First-principles data

formula & space group & case & method & remark & calculated energy band gap [eV] & expt. \\
\hline
CuMg2InS4 & I-42m & - & r²SCAN & - & 1.50 & - \\
AgGaGeSe₄ & I4̄ & - & r2SCANh & - & 2.24 & AgGaGeSe4 (tetragonal): band gap = 2.27 eV \\
Cs₃ErO₃ & C2/m & - & an optimally tuned hybrid & 4f levels left out & 4.64 & - \\
CaN₂Sn & Pna2₁ & - & HSE06 & - & 2.53 & CaN2Sn (R-3m): band gap = 2.3 eV (UV-vis diffuse reflectance) \\
Ba₂GeSe₂Te₂ & P2₁/m & - & HSE06 & - & 1.27 & - \\
Au₂O₁₀Se₃ & Cmc2₁ & - & DD-r2SCANH with spin-orbit coupling & - & 3.57 & - \\
MnO₄V & Imma & - & r2SCAN+U & - & 1.58 & - \\
kyanite (Al2SiO5) & P-1 & - & HSE06 & - & 7.76 & band gap = 9.4 eV (kyanite, 300 K, normal-incidence specular reflectance) \\
Al₂MgSe₄ & R3̄m & - & HSE06 & - & 2.09 & - \\
HgMgTe₂ & R3m & start: HSE06 & GW (G₀W₀@HSE06) & - & 1.29 & - \\
Co₄MgTi₃ & Im3̄m & - & r²SCAN & - & 0.00 & - \\
α-O₉P₂Zr₂ & C2/m & - & DD-r2SCANH with spin-orbit coupling & - & 7.80 & - \\
CdClSbSe₂ & Pnma & - & HSE06 & - & 2.06 & - \\
CuGaMg₂S₄ & Pmn2₁ & - & B3LYP & - & 3.25 & - \\
InMg₂N₄P & Pmn2₁ & - & HSE06 & - & 3.22 & - \\
BaIn2O4 & P63 & - & HSE06 & - & 3.04 & BaIn2O4 (monoclinic, P21/c): band gap = 2.8 eV (powder, diffuse reflectance) \\
Cd₄HgS₅ & R3m & - & HSE06 & - & 1.51 & - \\
Sc₂Se₃ & Fddd & - & r2SCAN+rVV10 & - & 0.89 & band gap = 2.13 eV \\
CdS₃Zn₂ & Cmc2₁ & - & DD-r2SCANH with spin-orbit coupling & - & 3.45 & - \\
AsGd₂O₅ & P4/n & - & HSE06 & - & 4.17 & - \\
AsGaOSr & P6₃mc & - & HSE06 & - & 2.13 & - \\
Cd₂CsI₅ & P2₁/m & - & G0W0 with spin-orbit coupling & - & 3.87 & - \\
Co₄CuInS₈ & F4̄3m & - & HSE06 & - & 1.48 & - \\
Nb₄O₁₅Sr₅ & P3̄c1 & - & DD-RSH-CAM with spin-orbit coupling & - & 5.50 & band gap = 4.04 eV (powder, diffuse reflectance onset) \\
AlGeHo & Cmcm & - & rev-vdW-DF2 & 4f levels left out & 0.00 & - \\
La₂O₅Sr₂ & C2/m & - & HSE06 & - & 4.97 & - \\
Mg₃MoN₄ & Pmn2₁ & - & HSE06 & - & 4.26 & - \\
NdBO3 & P-1 & - & HSE06 & 4f levels left out & 6.79 & - \\
Pb3SiO8 & P3221 & - & HSE06 & - & 0.19 & - \\
CdNa₂S₄Sn & I4̄ & - & HSE06 & - & 3.01 & - \\
Ni3PtGa4 & R3 & - & r²SCAN & - & 0.00 & - \\
Al₂N₂O₃SiSr & P2₁2₁2₁ & - & HSE06 & - & 5.29 & - \\